Compound	Space group	Case	Method	Remark	Theoretical smallest direct gap [eV]	experimental value
ordered Ba0.5Sr0.5TiO3	#99	-	PBE0	-	4.418	Ba0.5Sr0.5TiO3 (alloy, Pm-3m): smallest direct gap 3.96 eV (film, optical transmittance)
Pb2TiSnO6	Pmm2	+1.5% biaxial strain in the (001) plane, other dimensions held	HSE	-	3.226	-
Ti2N2O	#36	-	GGA-PBEsol	-	2.165	-
SnGeO4	F-43m	-	r²SCAN	-	2.800	-
CdSrF4	#123	-	GW (G0W0 from PBE)	-	7.171	-
RbF	Fm-3m	+1% uniaxial strain along [110]	GGA-PBE	-	5.617	unstrained RbF (Fm-3m): band gap 10.3 eV
NbY3O7	#65	at 5 GPa	HSE06@PBE	-	4.779	-
CsScPBr	R3m	-	HSE	-	2.706	-
SnTi2O6	#21	-	PBEsol0	-	5.800	-
PtPF	P3m1	at 2 GPa	HSE	-	2.274	-
titanium dioxide (TiO2)	#137	lattice fixed to that of ZrO2	HSE03	-	3.171	unstrained TiO2 (anatase, I41/amd): smallest direct gap 3.5 eV
ordered SnS1.5Se0.5	#8	biaxially strained by +2.4% in the (100) plane	HSE06@PBE	-	1.537	-
ordered PbHf0.5Ti0.5O3	#123	-	revPBE	-	1.703	-
SnGeSi2O8	C2	-2.4% biaxial strain in the (100) plane	LDA	-	2.965	-
CoAsO3	#161	+3% biaxial strain in (0001), no Poisson relaxation	GGA-PBE	doubtful: the gap is so narrow that the bands may be crossed or inverted	0.369	-
4H-GeC	P63mc	+2% biaxial strain in the (0001) plane	SCAN	-	2.795	-